First-principles data

DFT-PBE predicts that Al1 H4 Tl1 (I4̄m2, no. 119) has a computed energy gap of 2.31 eV.
DFT-PBEsol predicts that Cu2O (Pn-3m) has a computed energy gap of 0.59 eV. In experiments on it, the band gap is 2.1 eV (cuprite).
HSE06@PBE gives ordered Ge₀.₁₂₅Si₀.₈₇₅ (C2/m, no. 12) (-1.5% equibiaxial strain in (010)) a computed energy gap of 0.88 eV.
TPSS predicts that Ge1 Si6 (R3m, no. 160) has a computed energy gap of 0.55 eV.
r2SCAN+D3(BJ) gives As5 Ga6 P1 (P3m1, no. 156) (+2.4% equibiaxial strain in (101̄0)) a computed energy gap of 0.68 eV.
HSE06@PBE predicts that Ga5Al3N8 (Cm) (+2% uniaxial strain along [001]) has a computed energy gap of 3.86 eV.
DFT-PBE gives Cd1 Lu1 V1 (Fmm2, no. 42) a computed energy gap of 0.00 eV.
DFT (LDA) predicts that ordered ZrW₀.₅Mo₀.₅N₂ (Cm, no. 8) (+1% equibiaxial strain in (001)) has a computed energy gap of 0.00 eV.
DFT (LDA) predicts that ordered W₀.₅Mo₀.₅C (P6₃/mmc, no. 194) (+0.75% equibiaxial strain in (0001)) has a computed energy gap of 0.00 eV. As measured, unstrained W0.5Mo0.5C (hexagonal, P-6m2) has a band gap of 0 eV (a metal, no gap).
DFT (LDA) gives Ag1 In1 (R3̄m, no. 166) (+3% biaxial strain parallel to (0001), zero out-of-plane strain) a computed energy gap of 0.00 eV.
revTPSS gives B2 NiGa (Pm3̄m, no. 221) (lattice fixed to that of NiAl) a computed energy gap of 0.00 eV.
PBE+D3(BJ) predicts that 3R-AgInO₂ (+1% equibiaxial strain in (0001)) has a computed energy gap of 0.26 eV. In the lab, unstrained AgInO2 (3-layer polytype, R-3m) shows a band gap of 2.05 eV (powder, diffuse reflectance).
DFT-PBEsol gives N5 Ta3 (Cmcm, no. 63) a computed energy gap of 1.12 eV.
HSE06@PBE gives Na5 Rb1 S6 (Amm2, no. 38) a computed energy gap of 1.85 eV.
DFT-PBE predicts that an atomically thin sheet of Se2 Sn1 Te2 Zr1 (biaxial strain ε_∥ = -1.5%) has a computed energy gap of 0.00 eV.
GW (G0W0 from PBEsol) predicts that matlockite-type BiOCl (at 4 gigapascals) has a computed energy gap of 3.65 eV. Measurements on BiOCl (P4/nmm) at ambient pressure find a band gap of 3.2 eV (approximate value).
DFT-r2SCAN predicts that N1 Ti1 (+1% equibiaxial strain in (110)) has a computed energy gap of 0.00 eV. In experiments on unstrained N1 Ti1 (rock-salt (B1), Fm-3m), the band gap is 0 eV (a metal, no gap).
DFT-r2SCAN predicts that Ga1 Mg1 N4 Sn1 Y1 (Pm, no. 6) (lattice fixed to that of MgInGaSnN₄) has a computed energy gap of 1.44 eV.
HSE06@PBE gives an atomically thin sheet of Ag1 Cl6 Nb1 (lattice fixed to that of NaNbCl₆) a computed energy gap of 3.20 eV.
PBE+D3(BJ) gives GaB5N3P3 (Amm2) a computed energy gap of 0.00 eV.
HSE06@PBE gives ordered AgTa₀.₅Nb₀.₅O₃ (R3̄, no. 148) ([0001] axis strained uniaxially by -1%) a computed energy gap of 3.45 eV.
optB88-vdW predicts that NbSiC2 (P3m1) (P3m1 order with 12% unlike pairs) has a computed energy gap of 0.00 eV.
HSE06@PBE predicts that ordered Sn₀.₀₆₂₅Ge₀.₀₆₂₅Si₀.₈₇₅ (Amm2, no. 38) has a computed energy gap of 0.99 eV.
DFT-HSE06 predicts that ordered YSc₀.₅Al₀.₅N₂ (R3̄m, no. 166) (+1.5% equibiaxial strain in (101̄0)) has a computed energy gap of 1.33 eV.